Computed values

BN (P-6m2) (-2.4% biaxial strain in the (0001) plane) was studied in r2SCAN+rVV10, where its mean atomic volume equals 8 Å³ per atom. Experiment gives unstrained BN (F-43m) a volume of 5.91 Å³/atom (diffraction).
ZrNbMn (Imma) (+1.6% uniaxial strain along [001]) was studied in SCAN, where its magnetization M equals 0.3 μB/atom.